Calculated properties

We ran MACE-MPA-0 (machine-learned potential) on Ta4N2PAs (No. 187) and found that its mean atomic volume is 13 Å^3/atom.

We ran r²SCAN+D3(BJ) on Ti3S3Se2Te (No. 146) (at 1.5 GPa) and found that its mean atomic volume is 21 Å^3/atom.

We ran non-SCC DFTB (tight binding) on Si5C3 (No. 160) (+1% uniaxial strain along [0001]) (remark: doubtful: it relaxed to a cell whose proportions differ from the given one's by over 8%) and found that its mean atomic volume is 15 Å^3/atom.

We ran CHGNet 0.3.0 (machine-learned potential) on Sr2Bi2O7 (No. 74) and found that its mean atomic volume is 16 Å^3/atom.

We ran r²SCAN+D4 on CsRbCaH4 (No. 107) and found that its mean atomic volume is 22 Å^3/atom.

We ran WC on V2Co3Ni (No. 65) (at 10 GPa) and found that its mean atomic volume is 10 Å^3/atom.

In the lab, NiTe2 (P-3m1) shows a volume of 22.94 Å³/atom (diffraction). When 1T-NiTe2 (No. 164) is calculated with r²SCAN+SOC, the mean atomic volume is 23 Å^3/atom.

We ran WC on ReAlSi (No. 107) and found that its mean atomic volume is 14 Å^3/atom.

In experiments on unstrained Ba2CaWO6 (I4/m), the volume is 14.81 Å³/atom (diffraction). We ran r²SCAN on Ba2CaWO6 (No. 12) (-2% uniaxial strain along [001]) and found that its mean atomic volume is 15 Å^3/atom.

When ZrTi3Si4 (Pm) is calculated with HSE, the mean atomic volume is 15 Å^3/atom.

Experimentally, unstrained TiCo3 (Pm-3m) has a volume of 11.80 Å³/atom (diffraction). When L12 TiCo3 (No. 221) (-1.5% biaxial strain in the (001) plane) is calculated with MEAM (force field), the mean atomic volume is 12 Å^3/atom.

We ran GGA-PBEsol on PbBi2ZrO6 (No. 146) and found that its mean atomic volume is 16 Å^3/atom.

When ordered Ge0.8Si0.2 (No. 139) is calculated with HSE, the mean atomic volume is 19 Å^3/atom.

When InGa2AlN2As2 (No. 8) is calculated with r²SCAN, the mean atomic volume is 17 Å^3/atom.

We ran LDA on GaCl2I (No. 12) (at 3 GPa) and found that its mean atomic volume is 26 Å^3/atom.

We ran PET-OMat-S+D3(BJ) (machine-learned potential) on LaInSe3 (Pnma) and found that its mean atomic volume is 26 Å^3/atom.

Experiment gives HgTe (F-43m) a volume of 33.50 Å³/atom (diffraction). We ran Stillinger-Weber (force field) on zincblende HgTe and found that its mean atomic volume is 34 Å^3/atom.

When Ge3Se5O (No. 1) is calculated with HSE, the mean atomic volume is 26 Å^3/atom.

Measurements on Ir (Fm-3m) find a volume of 14.15 Å³/atom (diffraction). We ran GGA-PBEsol on fcc Ir (Fm-3m) and found that its mean atomic volume is 14 Å^3/atom.

We ran LDA on Ca2Cu2AsSb (No. 187) and found that its mean atomic volume is 20 Å^3/atom.

In experiments on SiS2 (I-42d), the volume is 21.34 Å³/atom (diffraction). We ran r²SCAN+D4 on CdI2-type SiS2 and found that its mean atomic volume is 18 Å^3/atom.

Experiment gives InTaO4 (P2/c) a volume of 11.98 Å³/atom (diffraction). We ran GGA-PBEsol on wolframite InTaO4 (P2/c) and found that its mean atomic volume is 12 Å^3/atom.

When Ba2CuAu (No. 194) (+0.75% uniaxial strain along [1-100]) is calculated with LDA, the mean atomic volume is 34 Å^3/atom.

In experiments on Mg2V2O7 (P-1), the volume is 12.13 Å³/atom (diffraction). When Mg2V2O7 (No. 12) is calculated with PET-MAD-S 1.6 (machine-learned potential), the mean atomic volume is 12 Å^3/atom.

When BaSrNb2O6 (Fm-3m) (at 7.5 GPa) is calculated with r²SCAN, the mean atomic volume is 13 Å^3/atom.

We ran HSE06+D3(BJ) on SnPtS3Se (Cm) and found that its mean atomic volume is 21 Å^3/atom.

When NbWRu6Si4 (No. 139) is calculated with GGA-PBEsol, the mean atomic volume is 13 Å^3/atom.

We ran WC on LiScAlBiO6 (R3) and found that its mean atomic volume is 11 Å^3/atom.

We ran LDA on Ca4Ag3AuSb4 (No. 44) and found that its mean atomic volume is 23 Å^3/atom.

We ran r²SCAN on Sc4ZrN4 (I4/m) and found that its mean atomic volume is 13 Å^3/atom.

When Pb4S6SeTe (No. 160) is calculated with r²SCAN, the mean atomic volume is 30 Å^3/atom.

We ran AM05 on GaAl3P3Sb (No. 38) and found that its mean atomic volume is 22 Å^3/atom.